DFT results

| formula | space group | case | functional | remark | result | observed |
|---|---|---|---|---|---|---|
| orthorhombic In2AlNSb2 | Imm2 | - | PET-OMAD-S (machine-learned potential) | without LO-TO splitting | highest optical phonon frequency at Γ 776 1/cm | - |
| tetragonal Ti4Co5Ni | P4/mmm | - | GGA-PBEsol | - | cell parameter a 2.982 angstrom; c lattice constant 13.63 angstrom; density 7.467 g/cc; mean nearest-neighbour distance 2.484 angstrom; shortest Co–neighbor distance in the first coordination shell 2.443 angstrom; longest Co bond length in the first coordination shell 2.982 angstrom | - |
| monoclinic H2CdGeO4 | Pm | -1% equibiaxial strain in (001) | GGA-PBEsol | - | cell parameter a 4.529 angstrom; unit-cell parameter b 3.010 angstrom; c lattice constant 5.179 angstrom; density 5.909 g/cc; mean nearest-neighbour distance 1.397 angstrom; shortest H–neighbor distance in the first coordination shell 1.072 angstrom | - |
| trigonal CdAs2O6 | P-31m | - | vdW-DF | - | V/N 12.3 Å^3/atom | volume = 10.91 Å³/atom (293 K, diffraction) |